Computed values

As measured, InNSc3 (Pm-3m) has a volume of 17.60 Å³/atom (diffraction). According to PBEsol, antiperovskite InNSc₃ has a volume of 17.3 Å3/atom. At the PET-OMat-S (machine-learned potential) level, CaTe₃Zr in No. 194 shows a volume of 32.9 Å3/atom. According to PBE, Al₂Cu₃Ni₃ in No. 166 has a volume of 12.0 Å3/atom. At the PBEsol level, ordered Mg₀.₇₅Zn₀.₂₅O in No. 44 (-1% [100] uniaxial strain) shows a volume of 11.3 Å3/atom. According to r2SCAN, Cd₄MgTe₆Zn in No. 8 ((001) plane strained biaxially by +1%) has a volume of 34.1 Å3/atom. At the PBE level, MoSi₈Ti₂V in No. 21 shows a volume of 13.7 Å3/atom. According to rev-vdW-DF2, ordered Sn₀.₁₂₅Ge₀.₂₅Si₀.₆₂₅ in No. 156 has a volume of 22.8 Å3/atom. According to PBEsol, Hf₂N₃Si in No. 12 has a volume of 10.3 Å3/atom. As measured, InP (F-43m) has a volume of 25.41 Å³/atom (diffraction). At the PBE level, rock-salt InP shows a volume of 21.3 Å3/atom. At the PBE level, Ga₆InSb₇ in No. 160 shows a volume of 31.0 Å3/atom. According to EAM (force field), Al₃Co₄Fe in No. 123 has a volume of 12.6 Å3/atom. At the SevenNet-0 (machine-learned potential) level, BiBrCd₂ in No. 156 shows a volume of 37.9 Å3/atom. According to MACE-MPA-0 (machine-learned potential), HfO₆Pb₂Sn in No. 87 has a volume of 14.1 Å3/atom. At the PBEsol level, Ge2ZrHfO6 in Pmm2 shows a volume of 13.7 Å3/atom. Measurements on unstrained O2Si (P6222) find a volume of 13.23 Å³/atom (diffraction). At the PBEsol level, O₂Si in No. 181 ((0001) plane strained biaxially by +1.5%) shows a volume of 14.0 Å3/atom. At the PET-OMat-S (machine-learned potential) level, GeSb2Se4 in I-4m2 shows a volume of 26.8 Å3/atom.